Computed values

When MgTlBiCl6 (P312) (-1.2% biaxial strain in the (11-20) plane) is calculated with r²SCAN, the unit cell dimension a is 6.791 angstrom, the lattice parameter c is 6.861 angstrom, the crystal density is 3.895 g/cm^3, the average nearest-neighbour interatomic distance is 2.616 angstrom, the distance from bismuth to the closest atom in its first coordination shell is 2.713 angstrom and the distance from Bi to its farthest first-shell neighbor is 2.727 angstrom. When ScI3 (R-3) (+1.5% biaxial strain in the (0001) plane) is calculated with r2SCAN+D3(BJ), the unit cell dimension a is 7.298 angstrom, the lattice parameter c is 20.40 angstrom, the crystal density is 4.507 g/cm^3, the average nearest-neighbour interatomic distance is 2.891 angstrom, the distance from iodine to the closest atom in its first coordination shell is 2.891 angstrom and the distance from I to its farthest first-shell neighbor is 2.892 angstrom. Experiment gives unstrained ScI3 (BiI3 type, R-3) a = 7.149, c = 20.401 Å. Experiment gives unstrained ScI3 (R-3) a density of 4.7 g/cm³. We ran r²SCAN on BaIn2O4 (Fd-3m) (at 3 GPa) and found that its unit cell dimension a is 9.579 angstrom, its crystal density is 6.513 g/cm^3, its average nearest-neighbour interatomic distance is 2.240 angstrom, its distance from oxygen to the closest atom in its first coordination shell is 2.208 angstrom, its distance from O to its farthest first-shell neighbor is 2.431 angstrom and its ΔV/V is -2.315 %. We ran r²SCAN on Ge5SiSn4 (R3m, no. 160) (at a pressure of 1 GPa) and found that its unit cell dimension a is 4.224 angstrom, its lattice parameter c is 52.11 angstrom, its crystal density is 5.359 g/cm^3, its average nearest-neighbour interatomic distance is 2.526 angstrom, its distance from germanium to the closest atom in its first coordination shell is 2.391 angstrom and its distance from Ge to its farthest first-shell neighbor is 2.607 angstrom. When C2Ge2Si3 (R3m, no. 160) (at a pressure of 6 GPa) is calculated with r²SCAN, the unit cell dimension a is 3.376 angstrom, the lattice parameter c is 60.79 angstrom, the crystal density is 4.210 g/cm^3, the average nearest-neighbour interatomic distance is 2.023 angstrom, the distance from silicon to the closest atom in its first coordination shell is 1.866 angstrom and the distance from Si to its farthest first-shell neighbor is 2.356 angstrom. When CV2 (P-3m1, no. 164) (uniaxially strained by +2.4% along [11-20]) is calculated with r²SCAN, the unit cell dimension a is 2.869 angstrom, the lattice parameter c is 4.476 angstrom, the crystal density is 5.858 g/cm^3, the average nearest-neighbour interatomic distance is 1.986 angstrom, the distance from vanadium to the closest atom in its first coordination shell is 1.986 angstrom and the distance from V to its farthest first-shell neighbor is 2.040 angstrom. Measurements on unstrained CV2 (Mo2C type, P-3m1) find a = 2.9, c = 4.587 Å and a density of 5.75 g/cm³ (x-ray). When AlB2N2P (I-4m2) (+3% uniaxial strain along [110]) is calculated with r²SCAN, the unit cell dimension a is 3.015 angstrom, the lattice parameter c is 12.55 angstrom, the crystal density is 3.135 g/cm^3, the average nearest-neighbour interatomic distance is 1.787 angstrom, the distance from boron to the closest atom in its first coordination shell is 1.735 angstrom and the distance from B to its farthest first-shell neighbor is 1.913 angstrom. When Y3NiAl3Ge2 (P-62m) is calculated with r²SCAN, the unit cell dimension a is 6.938 angstrom, the lattice parameter c is 4.161 angstrom, the crystal density is 5.281 g/cm^3 and the average nearest-neighbour interatomic distance is 2.704 angstrom. As measured, Y3NiAl3Ge2 (P-62m) has a = 6.948, c = 4.157 Å (ordered Fe2P-type variant). When GeMg2O6Si (C2/m, no. 12) is calculated with r²SCAN, the unit cell dimension a is 9.220 angstrom, the b is 2.748 angstrom, the lattice parameter c is 6.799 angstrom, the crystal density is 4.732 g/cm^3, the average nearest-neighbour interatomic distance is 1.871 angstrom and the β (conventional cell) is 91.35 °. We ran r²SCAN on La3SnO (Pm-3m) and found that its unit cell dimension a is 5.060 angstrom, its crystal density is 7.066 g/cm^3, its average nearest-neighbour interatomic distance is 2.740 angstrom, its distance from lanthanum to the closest atom in its first coordination shell is 2.530 angstrom and its distance from La to its farthest first-shell neighbor is 2.530 angstrom. We ran r²SCAN on tetragonal rutile tin dioxide ((110) biaxial strain, ε = -2%) and found that its unit cell dimension a is 4.738 angstrom, its lattice parameter c is 3.144 angstrom, its crystal density is 7.096 g/cm^3, its average nearest-neighbour interatomic distance is 2.033 angstrom, its distance from tin to the closest atom in its first coordination shell is 2.016 angstrom and its distance from Sn to its farthest first-shell neighbor is 2.068 angstrom. Experimentally, unstrained SnO2 (cassiterite, P42/mnm) has a density of 6.9 g/cm³ (average for mineral). Experimentally, unstrained SnO2 (rutile, P42/mnm) has a = 4.738, c = 3.188 Å (299 K, X-ray diffraction). When AcCsSeTe (R3m, no. 160) (uniaxially strained by -2.4% along [0001]) is calculated with HSE06, the unit cell dimension a is 4.781 angstrom, the lattice parameter c is 25.44 angstrom, the crystal density is 5.604 g/cm^3, the average nearest-neighbour interatomic distance is 3.341 angstrom, the distance from tellurium to the closest atom in its first coordination shell is 3.333 angstrom and the distance from Te to its farthest first-shell neighbor is 3.333 angstrom. We ran rev-vdW-DF2 on 3R-MoS2 (R3m) (+3% uniaxial strain along [11-20]) and found that its unit cell dimension a is 3.177 angstrom, its lattice parameter c is 18.32 angstrom, its crystal density is 4.891 g/cm^3, its average nearest-neighbour interatomic distance is 2.401 angstrom, its distance from molybdenum to the closest atom in its first coordination shell is 2.401 angstrom and its distance from Mo to its farthest first-shell neighbor is 2.427 angstrom. When unstrained MoS2 (3-layer polytype, R3m) is measured, a = 3.17, c = 18.38 Å. When unstrained MoS2 (3R, R3m) is measured, the density is 5.0098 g/cm³ (single crystal). We ran r²SCAN on GeInTi6 (P-6m2, no. 187) and found that its unit cell dimension a is 5.781 angstrom, its lattice parameter c is 4.684 angstrom, its crystal density is 5.815 g/cm^3 and its average nearest-neighbour interatomic distance is 2.853 angstrom. We ran r2SCAN+D3(BJ) on 1T-titanium disulfide (uniaxially strained by +2% along [11-20]) and found that its unit cell dimension a is 3.411 angstrom, its lattice parameter c is 5.676 angstrom, its crystal density is 3.214 g/cm^3, its average nearest-neighbour interatomic distance is 2.409 angstrom, its distance from titanium to the closest atom in its first coordination shell is 2.409 angstrom and its distance from Ti to its farthest first-shell neighbor is 2.428 angstrom. In experiments on unstrained TiS2 (CdI2 type, P-3m1), a = 3.4, c = 5.69 Å. In experiments on unstrained TiS2 (P-3m1), the density is 3.22 g/cm³ (293 K). When CdI6Pb2 (P-31m, no. 162) ((0001) biaxial strain, ε = -0.75%) is calculated with HSE06+D3, the unit cell dimension a is 7.769 angstrom, the lattice parameter c is 7.199 angstrom, the crystal density is 5.684 g/cm^3, the average nearest-neighbour interatomic distance is 3.067 angstrom, the distance from lead to the closest atom in its first coordination shell is 3.224 angstrom and the distance from Pb to its farthest first-shell neighbor is 3.224 angstrom. When AgF6GeTl (P312, no. 149) ((0001) biaxial strain, ε = -1.5%) is calculated with r²SCAN, the unit cell dimension a is 5.797 angstrom, the crystal density is 5.176 g/cm^3, the average nearest-neighbour interatomic distance is 1.984 angstrom, the distance from germanium to the closest atom in its first coordination shell is 1.807 angstrom, the distance from Ge to its farthest first-shell neighbor is 1.807 angstrom and the εzz (z normal to the (0001) plane) is 2.707 %. We ran r²SCAN on AlAs2In3Sb2 (R3m, no. 160) and found that its unit cell dimension a is 4.401 angstrom, its lattice parameter c is 43.29 angstrom, its crystal density is 5.247 g/cm^3, its average nearest-neighbour interatomic distance is 2.645 angstrom, its distance from antimony to the closest atom in its first coordination shell is 2.764 angstrom and its distance from Sb to its farthest first-shell neighbor is 2.826 angstrom. When calcium indate (Fd-3m, no. 227) is calculated with HSE06, the unit cell dimension a is 9.268 angstrom, the crystal density is 5.568 g/cm^3, the average nearest-neighbour interatomic distance is 2.199 angstrom, the distance from calcium to the closest atom in its first coordination shell is 2.235 angstrom and the distance from Ca to its farthest first-shell neighbor is 2.235 angstrom. We ran r²SCAN on Na2O6SeSi (R3, no. 146) and found that its unit cell dimension a is 4.796 angstrom, its lattice parameter c is 15.82 angstrom, its crystal density is 3.935 g/cm^3, its average nearest-neighbour interatomic distance is 1.880 angstrom, its distance from silicon to the closest atom in its first coordination shell is 1.780 angstrom and its distance from Si to its farthest first-shell neighbor is 1.811 angstrom. When AlN2Sc (P3m1, no. 156) (at a pressure of 10 GPa) is calculated with r²SCAN, the unit cell dimension a is 3.474 angstrom, the lattice parameter c is 4.285 angstrom, the crystal density is 3.705 g/cm^3, the average nearest-neighbour interatomic distance is 2.006 angstrom, the distance from aluminum to the closest atom in its first coordination shell is 2.006 angstrom and the distance from Al to its farthest first-shell neighbor is 2.124 angstrom. We ran r²SCAN on AgCuSc2Se4 (Cm, no. 8) and found that its unit cell dimension a is 14.91 angstrom, its b is 3.944 angstrom, its lattice parameter c is 6.795 angstrom, its crystal density is 5.378 g/cm^3, its average nearest-neighbour interatomic distance is 2.560 angstrom and its β (conventional cell) is 116.9 °. We ran HSE06 on CK (Immm, no. 71) (remark: doubtful: two programs disagree under PBEsol) and found that its unit cell dimension a is 4.782 angstrom. We ran r²SCAN on AlV2 (Cmcm, no. 63) (at a pressure of 3 GPa) and found that its unit cell dimension a is 4.228 angstrom, its b is 9.322 angstrom, its lattice parameter c is 4.139 angstrom, its crystal density is 5.247 g/cm^3, its average nearest-neighbour interatomic distance is 2.543 angstrom and its distance from vanadium to the closest atom in its first coordination shell is 2.525 angstrom. We ran r²SCAN on MoPt4 (I4/m, no. 87) ((001) biaxial strain, ε = +0.5%) and found that its unit cell dimension a is 6.268 angstrom, its lattice parameter c is 3.884 angstrom, its crystal density is 19.07 g/cm^3, its average nearest-neighbour interatomic distance is 2.743 angstrom, its distance from molybdenum to the closest atom in its first coordination shell is 2.755 angstrom and its distance from Mo to its farthest first-shell neighbor is 2.805 angstrom. We ran r2SCAN+rVV10 on tetragonal lead(II) oxide and found that its unit cell dimension a is 3.991 angstrom, its crystal density is 9.327 g/cm^3, its average nearest-neighbour interatomic distance is 2.322 angstrom, its distance from oxygen to the closest atom in its first coordination shell is 2.322 angstrom and its distance from O to its farthest first-shell neighbor is 2.322 angstrom. Experiment gives PbO (P4/nmm) a = 3.98, c = 5.023 Å (α-PbO litharge, tetragonal) and a density of 9.35 g/cm³ (litharge (tetragonal)). When Ba2Bi3 (Immm) (-1% biaxial strain in the (001) plane) is calculated with r²SCAN, the unit cell dimension a is 4.761 angstrom, the b is 7.901 angstrom, the lattice parameter c is 10.30 angstrom, the crystal density is 7.727 g/cm^3, the average nearest-neighbour interatomic distance is 3.428 angstrom and the distance from barium to the closest atom in its first coordination shell is 3.679 angstrom. Experiment gives Ba2Bi3 (Immm) a = 4.819, b = 7.989, c = 9.982 Å (293 K, diffraction, on the paper's own axes). We ran r²SCAN on GaHfIr2 (I4/mmm, no. 139) and found that its unit cell dimension a is 4.188 angstrom, its lattice parameter c is 7.104 angstrom, its crystal density is 16.86 g/cm^3, its average nearest-neighbour interatomic distance is 2.746 angstrom, its distance from hafnium to the closest atom in its first coordination shell is 2.746 angstrom and its distance from Hf to its farthest first-shell neighbor is 2.962 angstrom. When Hf2Ti2O (P-3m1) is calculated with r²SCAN, the unit cell dimension a is 3.107 angstrom, the lattice parameter c is 9.827 angstrom, the crystal density is 9.473 g/cm^3 and the average nearest-neighbour interatomic distance is 2.554 angstrom. We ran r²SCAN on Cd2InBi (P4/mmm) and found that its unit cell dimension a is 4.868 angstrom, its lattice parameter c is 4.396 angstrom, its crystal density is 8.744 g/cm^3, its average nearest-neighbour interatomic distance is 3.280 angstrom and its average distance from Cd to its 12 nearest neighbors is 3.334 angstrom. When calcium pyrovanadate (P-1, no. 2) (uniaxially strained by -1.5% along [010]) is calculated with r²SCAN, the unit cell dimension a is 6.666 angstrom, the b is 6.840 angstrom, the lattice parameter c is 7.027 angstrom, the crystal density is 3.418 g/cm^3, the average nearest-neighbour interatomic distance is 1.815 angstrom and the distance from vanadium to the closest atom in its first coordination shell is 1.649 angstrom. Experiment gives Ca2V2O7 (P-1) a = 6.668, b = 6.923, c = 7.018 Å (powder XRD, on the paper's own axes). When AgCuIn2Te4 (I-42m, no. 121) ((001) biaxial strain, ε = -1%) is calculated with r²SCAN, the unit cell dimension a is 6.307 angstrom, the lattice parameter c is 12.82 angstrom, the crystal density is 5.936 g/cm^3, the average nearest-neighbour interatomic distance is 2.662 angstrom, the distance from copper to the closest atom in its first coordination shell is 2.574 angstrom and the distance from Cu to its farthest first-shell neighbor is 2.574 angstrom.